DFT results

| compound | symmetry | case | expt. | theory | remark | result |
|---|---|---|---|---|---|---|
| Al3Ta3N8 | Pm, monoclinic | +1.5% biaxial strain in the (001) plane | - | DFT (PBEsol) | - | electron band mass 1.03 mₑ |
| La2LuAl3O9 | P-3m1, trigonal | - | - | DFT (PBE) | - | mean atomic volume 10.8 A^3/atom |
| hcp Mg | P63/mmc | - | volume = 23.79 Å³/atom (diffraction) | PBE+D3(BJ) | - | mean atomic volume 21.6 A^3/atom |
| half-Heusler TiNiSi | - | - | - | DFT (PBEsol) | - | harmonic mean of the directional hole effective masses 1.117 mₑ |
| ScCl3 | R-3 | +4.5% biaxial strain in the (0001) plane, other dimensions held | - | DFT (LDA) | - | calculated band-gap energy 3.49 eV |
| Zr5CrN6 | Pmmm, orthorhombic | on the lattice of Zr5TiN6 | - | revPBE | - | total magnetic moment per atom 0.22 μB/atom |
| anti-Ruddlesden-Popper Ca4Sb2O | I4/mmm | - | - | DFT (r2SCAN) | - | E_form -1.85 eV per atom |
| In | P63/mmc | - | In (face-centred tetragonal, I4/mmm): density = 7.31 g/cm³ (293 K) | DFT (PBE) | - | density ρ 6.920 g/cc; average nearest-neighbour interatomic distance 3.388 angstrom; unit-cell parameter a 3.392 angstrom; unit-cell parameter c 11.06 angstrom; min. NN distance for In 3.388 angstrom |
| SnSi5C6 | P3m1, trigonal | +0.75% biaxial strain in the (10-10) plane | - | GFN1-xTB (tight binding) | - | ΔE vs. the undeformed cell 1.773 meV/atom; ⟨σ_∥⟩ (tension positive) 3.223 GPa |
| half-Heusler MnAuSb | - | - | - | DFT (PBE) | not the ground state; without LO-TO splitting | highest-frequency Γ mode without LO–TO splitting 135 1/cm |
| HgAl2SiO6 | P-3m1, trigonal | - | - | DFT (LDA) | - | calculated band-gap energy 0.25 eV |
| ilmenite MgTiO3 | - | - | band gap = 3.7 eV (298 K) | HSEsol | - | calculated band-gap energy 5.17 eV |
| YCuOSe | R3m, rhombohedral | - | - | MACE-MPA-0 (machine-learned potential) | - | softest optical mode frequency at q = 0 (negative if unstable) 78.20 1/cm |
| Cu2GeO2 | C2/c, monoclinic | - | - | MACE-MPA-0 (machine-learned potential) | - | G_H 23.03 GPa; Young's modulus (Voigt–Reuss–Hill average) 60.85 GPa; ν (Hill average) 0.321; polycrystalline longitudinal sound velocity 3.891 km s⁻¹; polycrystalline shear wave velocity 1.998 km s⁻¹; θ_D^el 280.9 K |
| In3P2As | I-4m2, tetragonal | - | - | PET-OMAD-S (machine-learned potential) | - | mean atomic volume 26.3 A^3/atom |
| ordered Ga0.25Al0.75N | P3m1, trigonal | +0.8% uniaxial strain along [0001] | - | DFT (LDA) | - | mean atomic volume 10.5 A^3/atom |